Computed values

* SrCa2As2 (P-3m1): PBEsol+D3(BJ) (remark: doubtful: it includes the strain energy of another functional's geometry) enthalpy of formation -1.18 eV atom⁻¹
* Li2AgBiBr6 (R3), +1% (0001) biaxial strain: DFT-HSE06 calculated Eg (direct) 3.961 eV
* SnPtS2Se2 (P-6m2): r2SCAN+rVV10 (remark: without LO-TO splitting) ω_max(Γ) 324 1/cm
* rock-salt scandium phosphide: DFT (LDA) atomic volume 17.7 Å³/atom [observed: volume = 18.74 Å³/atom (diffraction)]
* Sr2Ag2Al (Immm): PET-OMAD-S (machine-learned potential) lowest q = 0 optical phonon frequency ν_opt (minus sign if imaginary) 79.39 1/cm
* LiScC (F-43m), uniaxially strained by -2% along [111]: DFT-HSE06 calculated band-gap energy 1.67 eV
* CdZn4SSe4 (I-4m2): DFT (LDA) reciprocal of the direction-averaged inverse hole effective mass 0.204 m₀
* A15 Mo3Sn (Pm-3n), -3% biaxial strain in the (001) plane: HISS (remark: without LO-TO splitting) ω_max(Γ) 293 1/cm